Calculated properties

Calculations on Mn2ZrO6 (C2/m) with r2SCAN+U yield a volume of 10.9 Å³/atom.
With r2SCAN+U, we obtain for Bi4Cu3V2O14 (P-1) a volume of 13.5 Å³/atom. In the lab, it shows a volume of 13.40 Å³/atom (293 K, diffraction).
Calculations on Ta(PO4)2 (Pnma) with DFT-r2SCAN yield a volume of 13.7 Å³/atom.
With DFT-r2SCAN, we obtain for SiO2 (silica) (I-43m) a volume of 18.8 Å³/atom. When SiO2 (P3121) is measured, the volume is 12.56 Å³/atom (diffraction).
Calculations on K2TaCl6 (Fm-3m) with r2SCAN+rVV10 yield a volume of 26.1 Å³/atom. As measured, it has a volume of 27.72 Å³/atom (293 K, diffraction).
Calculations on Rb2LiSb (Cmcm) with r2SCAN+rVV10 yield a volume of 38.6 Å³/atom.
Calculations on Sc5Ga2Bi (I4/mcm) with DFT-r2SCAN yield a volume of 22.0 Å³/atom.
Calculations on Fr2ZnF6 (Fm-3m) with DFT-r2SCAN yield a volume of 21.4 Å³/atom.
With r2SCAN+U+rVV10, we obtain for KBaCo2Br8 (P-1) a volume of 31.6 Å³/atom.
Calculations on C6H10Cl4N2Pt (P21/c) with r2SCAN+rVV10 yield a volume of 12.9 Å³/atom. When it is measured, the volume is 13.30 Å³/atom (100 K, diffraction).
With DFT-r2SCAN, we obtain for Ti4RhN2 (Cmcm) a volume of 12.3 Å³/atom.
With DFT-r2SCAN, we obtain for Na3Cd2ZrO6 (C2/m) a volume of 12.8 Å³/atom.
With DFT-r2SCAN, we obtain for PbInF4 (P-1) a volume of 17.0 Å³/atom.
Calculations on Ba2RhGa3 (P63/mmc) with DFT-r2SCAN yield a volume of 24.5 Å³/atom.
With DFT-r2SCAN, we obtain for NaAlAs2O7 (P21/c) a volume of 11.7 Å³/atom. Measurements on it find a volume of 11.63 Å³/atom (292 K, diffraction).
Calculations on Ba2AgBi (Fm-3m) with r2SCAN+rVV10 yield a volume of 36.3 Å³/atom.
Calculations on CaNiRhGe2 (I-4m2) with DFT-r2SCAN yield a volume of 17.1 Å³/atom.
Calculations on BeGaF5 (C2/c) with DFT-r2SCAN yield a volume of 12.0 Å³/atom.
With DFT-r2SCAN, we obtain for ScW3B4 (Pmm2) a volume of 10.8 Å³/atom.
Calculations on Nb5VRh2 (P-4m2) with DFT-r2SCAN yield a volume of 16.5 Å³/atom.
Calculations on Sr2PdZn4Si3 (P-4m2) with DFT-r2SCAN yield a volume of 19.1 Å³/atom.
Calculations on MnAsSe (P21/c) with DFT-r2SCAN yield a volume of 21.0 Å³/atom.
With DFT-r2SCAN, we obtain for Y2CoPdGe4 (Amm2) a volume of 18.5 Å³/atom.
With DFT-r2SCAN, we obtain for Rh2IrPd (R-3m) a volume of 14.1 Å³/atom.